First-principles data

Within SevenNet-l3i5+D3(BJ) (machine-learned potential), orthorhombic perovskite zinc metagermanate is found to have a heat of formation of -1.54 eV/atom.
Within Stillinger-Weber (force field), Hg₂Cd₅S₄Se₃ [R3m] is found to have a stiffness matrix element C44 of 28.63 GPa, a Poisson's ratio from the Hill-averaged bulk and shear moduli of 0.271, an aggregate compressional wave velocity V_P of 4.092 km s⁻¹, a transverse sound velocity v_t of the polycrystalline aggregate of 2.293 km s⁻¹ and a θ_D from elastic constants of 256.1 K.
Within DFT (PBEsol), NaCaSb [F4̄3m] is found to have a conduction-band effective mass of 0.54 m0.
RhPt₅ [Cmmm] was studied in BLYP (remark: doubtful: it includes the strain energy of another functional's geometry), where its heat of formation equals 0.07 eV/atom.
ZnSnSb2 [I-42d] (+3% uniaxial strain along [100]) was studied in DFT (LDA), where its atomic volume equals 30.3 Å^3/atom.
Ti₃Mn₈Al [P3m1] was studied in DFT (r2SCAN), where its heat of formation equals 0.00 eV/atom.
Experiment gives Cd2SiO4 (Fddd) a bulk modulus of 119.2 GPa (single crystal, 298 K, single-crystal X-ray diffraction in a diamond-anvil cell to 9.51 GPa). cadmium orthosilicate [I4/mmm] (constrained to the Ca₂SiO₄ lattice) was studied in MACE-MPA-0 (machine-learned potential), where its K_0 equals 161 GPa.
Within PET-MAD-S 1.6 (machine-learned potential), BaPtSi [P2₁3] is found to have a heat of formation of -1.09 eV/atom.
NaGdSe₂ [R3̄m] was studied in DFT (PBEsol), where its K_0 equals 40 GPa.
NbVRu3Pb2 [R3m] was studied in DFT (PBEsol), where its atomic volume equals 17.2 Å^3/atom.
RuCo5 [P-62m] was studied in DFT (r2SCAN), where its density equals 9.645 g/cc, its avg. NN distance r_NN equals 2.499 angstrom, its length of lattice vector a equals 4.368 angstrom, its unit-cell edge length c equals 4.122 angstrom and its mean bond length between the Ru site and its 12 nearest neighbours equals 2.536 angstrom.
In the lab, unstrained Fe (Im-3m) shows an ordered moment of 2.18 μB (for Fe, net of 3d and 4s parts, neutron diffraction). Within WC, bcc iron (-2.4% axial strain in the [111] direction) is found to have an electronic DOS in a window of about ±0.2 eV centered on the Fermi energy of 0.939 states/eV per atom, a Fermi velocity averaged over the Fermi surface of 4.300 10⁵ m/s, a spin polarization around the Fermi energy of 40.98 % and a maximum local spin moment of 2.085 Bohr magnetons.
Within SCAN, TaIrO₄ [Pmn2₁] (remark: doubtful: it includes the strain energy of another functional's geometry) is found to have a heat of formation of -1.96 eV/atom.
TaWCo₉Cu [R3m] was studied in MS0 (remark: doubtful: it includes the strain energy of another functional's geometry), where its heat of formation equals -0.08 eV/atom.
Within DFT (PBEsol), Ag₂SbGaTe₄ [C2] (remark: doubtful: it relaxed to a cell whose proportions differ from the given one's by over 8%) is found to have an atomic volume of 32.9 Å^3/atom.
Ti₄CuAl [P4/mmm] was studied in optB88-vdW, where its computed band gap E_g equals 0.00 eV.
Within rMS-RPBEl, CGe₁₃Si₂ [P3m1] ((0001) in-plane biaxial strain of +2%, no out-of-plane cell relaxation) is found to have an electronic DOS in a window of about ±0.4 eV centered on the Fermi energy of 0.066 states/eV per atom.
Hf₂Zr₂NbS₁₀ [P3m1] (P = 1 GPa) was studied in rev-vdW-DF2, where its computed band gap E_g equals 0.00 eV.
Within DFT (r2SCAN), Au₂AgIn [I4/mmm] is found to have a density of 13.93 g/cc and a mean bond length between the Ag site and its 12 nearest neighbours of 2.964 angstrom.
CoPtNi₂Al₄ [I4mm] was studied in DFT (r2SCAN), where its electronic DOS in a window of about ±0.2 eV centered on the Fermi energy equals 0.586 states/eV per atom, its G_H equals 60.61 GPa, its polycrystalline Young's modulus (Hill) equals 164.1 GPa, its stiffness matrix element C11 equals 312.3 GPa, its stiffness matrix element C12 equals 76.14 GPa and its stiffness matrix element C13 equals 175.2 GPa.
ZrPd8 [I4/mmm] was studied in PET-OMat-S (machine-learned potential), where its atomic volume equals 15.8 Å^3/atom.
Within hybrid DFT (HSE06), ordered Hg₀.₂Mg₀.₄Zn₀.₄Se₀.₂Te₀.₈ [Cm] ((010)-plane biaxial strain: +2%) is found to have a computed band gap E_g of 0.96 eV.
Within DFT (PBEsol), PdFe₅B₂ [Immm] (ferromagnetic) is found to have a net magnetic moment μ of 1.21 Bohr magnetons per atom.
Within DFT (r2SCAN), ReAu3Cu [C2/c] is found to have an electronic DOS in a window of about ±0.2 eV centered on the Fermi energy of 0.456 states/eV per atom, a spin polarization around the Fermi energy of 21.85 % and a maximum local spin moment of 1.825 Bohr magnetons.